Simulation summary

* MgCu$_5$S$_5$Se (space group P3m1), -1.5% (0001) biaxial strain: DFT-r2SCAN V/N 18.2 Å³/atom
* Bi$_9$Se$_4$S$_2$ (space group P-1): PET-OMAD-S (machine-learned potential) V/N 28.4 Å³/atom
* NbW$_3$S$_4$Se$_4$ (space group P-6m2): r²SCAN+D3(BJ) V/N 19.5 Å³/atom
* intermetallic Ca$_2$RuCoSn$_4$ (space group Amm2), +1% (001) biaxial strain: MACE-MPA-0 (machine-learned potential) V/N 22.2 Å³/atom
* intermetallic PtNiCuAl (space group Pmmm): PET-OMat-S (machine-learned potential) V/N 12.9 Å³/atom
* SrS (strontium sulfide) (space group Pm-3m), at a pressure of 3 GPa: AFQMC V/N 22.8 Å³/atom; vs lab value: SrS (Fm-3m) at ambient pressure: volume 27.14 Å³/atom (diffraction)
* Hf$_2$Ti$_2$SnS$_{10}$ (hafnium titanium tin sulfide) (space group C2/m), at a pressure of 2 GPa: rev-vdW-DF2 V/N 20.0 Å³/atom
* Rb$_2$NaNF$_6$ (space group Fm-3m): DFT-PBEsol V/N 13.6 Å³/atom
* Pb$_5$CdSe$_3$S$_3$ (space group P4/mmm): DFT-r2SCAN V/N 27.2 Å³/atom
* intermetallic FeIr$_4$Zn$_2$Sn (space group P4/mmm): DFT-PBEsol V/N 14.2 Å³/atom
* Ag$_4$BaAs$_2$ (silver barium arsenide) (space group R-3m): DFT-r2SCAN V/N 22.2 Å³/atom
* intermetallic Fe$_7$Co (space group Pmmm): DFT-PBEsol V/N 10.9 Å³/atom
* Ag6ZnGa (space group P-6m2), at 3 GPa: DFT-r2SCAN V/N 16.2 Å³/atom
* Cd$_2$SiGeP$_3$Sb (space group P1): DFT-PBEsol V/N 23.4 Å³/atom
* Cd2ZnS2Se (space group Cmc21): MACE-MPA-0 (machine-learned potential) V/N 25.3 Å³/atom
* intermetallic Zr$_5$Zn$_2$Al (space group I4/mmm): DFT-HSE06 V/N 19.8 Å³/atom
* Ge2HfZrO6 (space group Pm): MS1 V/N 14.3 Å³/atom
* intermetallic HfIr (space group P4/mmm): DFT-HSE06 V/N 17.1 Å³/atom
* CdPO$_2$F (space group P2$_1$/m): vdW-DF2 V/N 15.5 Å³/atom
* C10H18Br2N4S2Sn (space group P-1), at 0.5 GPa: PET-OMat-S+D3(BJ) (machine-learned potential) V/N 10.9 Å³/atom; vs lab value: C10H18Br2N4S2Sn (P-1) at ambient pressure: volume 11.75 Å³/atom (293 K, diffraction)
* C$_6$Br$_6$ (space group P2$_1$/c), -1.5% (100) biaxial strain: HSE06+D3 V/N 22.7 Å³/atom
* Ti5In3 (space group Cmmm): DFT-PBEsol V/N 18.0 Å³/atom
* intermetallic Sc$_2$FeAl$_4$Ga$_2$ (space group I4/mmm): DFT (LDA) V/N 16.3 Å³/atom
* Rb2NiPbO4 (space group P2/m): DFT-PBEsol V/N 14.8 Å³/atom
* RhSeSO$_8$ (space group Cm): MACE-MPA-0+D3(BJ) (machine-learned potential) (remark: doubtful: it relaxed to a cell whose proportions differ from the given one's by over 8%) V/N 15.1 Å³/atom
* NpSi$_2$ (neptunium silicide) (space group C2/c), under uniaxial strain of +2.4% in the [010] direction: DFT-PBEsol V/N 17.9 Å³/atom
* intermetallic Mg$_2$Y$_3$Ga (space group P-3m1): DFT-HSE06 V/N 25.6 Å³/atom
* FrKMnF$_5$ (francium potassium manganese fluoride) (space group Pmmm): DFT-r2SCAN V/N 19.8 Å³/atom
* CoTi$_2$S$_4$ (cobalt titanium sulfide) (space group C2/m): GFN1-xTB (tight binding) (remark: doubtful: it relaxed to a cell whose proportions differ from the given one's by over 8%) V/N 15.4 Å³/atom
* Mg$_2$GaO$_4$ (magnesium gallium oxide) (space group I4/mmm): MACE-MPA-0 (machine-learned potential) V/N 11.2 Å³/atom
* CdZnSSe (space group P6$_3$mc): DFT-HSE06 V/N 24.3 Å³/atom
* WMo3CrC5 (space group Amm2): DFT-PBEsol V/N 9.8 Å³/atom